PET-OMAD-S (machine-learned potential) predicts that orthorhombic CN₃Nb₃Ta in Pmm2 (+0.5% strain applied along the [001] axis) has a volume of 10.8 Å³/atom.
Measurements on TeZn (F-43m) find a volume of 28.08 Å³/atom (diffraction). PET-OMat-S (machine-learned potential) gives rock-salt TeZn a volume of 24.2 Å³/atom.
PET-OMat-S (machine-learned potential) predicts that HfWO5 in I4mm has a volume of 19.8 Å³/atom.
In experiments on AgZr (P4/nmm), the volume is 19.85 Å³/atom (diffraction). EAM (force field) gives tetragonal AgZr in P4/mmm a volume of 20.3 Å³/atom.
Experiment gives CuO2Sc (R-3m) a volume of 12.75 Å³/atom (diffraction). WC gives delafossite CuO₂Sc in R3̄m a volume of 12.5 Å³/atom.
DFT-PBEsol gives GaAlO3 in R3m (+0.8% biaxial strain in the (11-20) plane) a volume of 9.7 Å³/atom.
DFT-PBEsol predicts that Mg2SnO4 in Pbam has a volume of 11.2 Å³/atom.
SevenNet-l3i5 (machine-learned potential) predicts that tetragonal Nb₂O₆PbSr in P4/mmm (+3% biaxial strain parallel to (001)) has a volume of 14.4 Å³/atom.
In experiments on unstrained PbBr2 (Pnma), the volume is 30.32 Å³/atom (diffraction). MACE-MPA-0+D3(BJ) (machine-learned potential) predicts that PbBr2 in P42/mnm (-1% biaxial strain in the (001) plane) has a volume of 38.0 Å³/atom.
PET-MAD-S 1.6 (machine-learned potential) predicts that orthorhombic Mo₂PdPt₃ in Pmm2 (+2% biaxial strain parallel to (001)) has a volume of 15.5 Å³/atom.
CHGNet 0.3.0 (machine-learned potential) predicts that rhombohedral Fe₃O₆Te in R3 has a volume of 11.8 Å³/atom.
DFT-PBE predicts that monoclinic GeNiPtSi in Pm (+2.4% biaxial strain parallel to (001)) has a volume of 14.9 Å³/atom.
PET-OMAD-S (machine-learned potential) gives orthorhombic Au₇Pd in Cmmm a volume of 16.6 Å³/atom.
DFT-PBE gives orthorhombic Ba₂O₆TiZr in Amm2 (+3% biaxial strain parallel to (001)) a volume of 15.2 Å³/atom.
In experiments on unstrained CuH12N2O6Sn (P-1), the volume is 7.88 Å³/atom (diffraction). PET-OMat-S+D3(BJ) (machine-learned potential) predicts that triclinic CuH₁₂N₂O₆Sn in P1̄ (-3% biaxial strain parallel to (100)) has a volume of 7.3 Å³/atom.
In the lab, Cl3CsPb (Pm-3m) shows a volume of 35.22 Å³/atom (diffraction). DFT-r2SCAN gives α-Cl₃CsPb a volume of 36.6 Å³/atom.